Calculated properties

[PBE] FeB-type SiTi (No. 62): net magnetization = 0.00 μ_B/atom
[r2SCAN+U] FeP2O7 (P21): ρ = 2.81 g cm⁻³
[r2SCAN+U] NaNi3O5 (P21/m): ρ = 5.40 g cm⁻³, DOS(EF) = 0.049 per eV per atom
[r²SCAN] AgErS2 (I41md): ρ = 6.56 g cm⁻³, energy relative to the most stable decomposition products = 19 meV/atom
[r2SCAN+rVV10] N2O2Si2Zn (No. 166): net magnetization = 0.00 μ_B/atom
[r2SCAN+rVV10] CsInSnTe4 (No. 82): ρ = 5.08 g cm⁻³, cohesive energy per atom = 3.00 eV per atom
[r²SCAN] P4Sc3Zr (No. 12): net magnetization = 0.00 μ_B/atom
[r2SCAN+rVV10] Br7GaPt2 (No. 12): net magnetization = 0.00 μ_B/atom
[PBE+U] MnO4W (No. 109): energy gain of the most stable altermagnetic configuration over the lowest non-altermagnetic one = 1.6 meV per magnetic atom, average AM spin splitting = 0.083 eV, max. AM spin splitting = 0.53 eV
[HSE06] Ba2ScVO6 (Fm-3m): computed smallest direct band-gap energy Eg,dir = 2.77 eV
[r²SCAN] K6TiTe4 (P42/nmc): computed band gap = 0.63 eV
[r2SCAN+rVV10] Ca2PbO4 (Pbam): bulk elastic modulus = 122 GPa
[PBE] TiSi4C5 (P3m1): rigidity modulus = 127 GPa, Young's modulus = 314 GPa
[r²SCAN] ZnBeS2 (I-42d): ρ = 3.42 g cm⁻³, energy relative to the most stable decomposition products = 12 meV/atom, cohesive energy per atom = 3.88 eV per atom
[r²SCAN] Heusler GaMnRu2: ρ = 10.26 g cm⁻³, cohesive energy per atom = 5.00 eV per atom, DOS(EF) = 0.43 per eV per atom
[PBE] Cs4GeS4 (P42/nmc): net magnetization = 0.00 μ_B/atom
[PBE] Ta5Os2Ir4Ge5 (I-4): E_form = -0.38 eV per atom
[LDA] CdO4TlV (No. 9): E_form = -1.87 eV per atom
[r2SCAN+U+rVV10] BrCrO (No. 59) (remark: the magnetic order is undecided): largest atomic magnetic moment = 2.47 Bohr magnetons, μ_0M_s = 0.67 T, energy of the lowest non-ferromagnetic order relative to the ferromagnetic state = 0.0 meV per magnetic atom
[r²SCAN] AsCrSe2V2 (No. 63): cell volume per atom = 17.8 Å³/atom
[r²SCAN] MgPb5 (No. 123), NSP calculation: cell volume per atom = 29.4 Å³/atom
[r²SCAN] AgLaS (P4/nmm): E_form = -1.43 eV per atom
[r²SCAN] AcNiSn (No. 62), NSP calculation: ρ = 9.21 g cm⁻³, cohesive energy per atom = 4.34 eV per atom, DOS(EF) = 0.766 per eV per atom
[r²SCAN] B3P5W (No. 156): cell volume per atom = 13.2 Å³/atom
[r²SCAN] ScTiGe (P4/nmm): largest atomic magnetic moment = 0.67 Bohr magnetons, μ_0M_s = 0.11 T, absolute value of the spin polarization at EF = 33 %
[r2SCAN+rVV10] AgTe4TlZn2 (No. 121): ρ = 6.35 g cm⁻³, energy relative to the most stable decomposition products = 49 meV/atom, cohesive energy per atom = 2.67 eV per atom
[r2SCAN+U] CoTiF8 (C2/m): cell volume per atom = 12.2 Å³/atom
[r²SCAN] AcBaO6PaTi (No. 146): cell volume per atom = 15.2 Å³/atom
[HSE06] O2Rb2Zn (No. 72): computed smallest direct band-gap energy Eg,dir = 3.58 eV
[r2SCAN+U] FeHO2 (No. 157): cell volume per atom = 8.4 Å³/atom [measured: FeHO2 (Cmc21): volume = 9.31 Å³/atom (diffraction)]
[r²SCAN] LaMn2Si2 (No. 139): ρ = 5.48 g cm⁻³, cohesive energy per atom = 4.58 eV per atom, DOS(EF) = 0.58 per eV per atom
[r²SCAN] B4CrV (No. 191): E_form = -0.56 eV per atom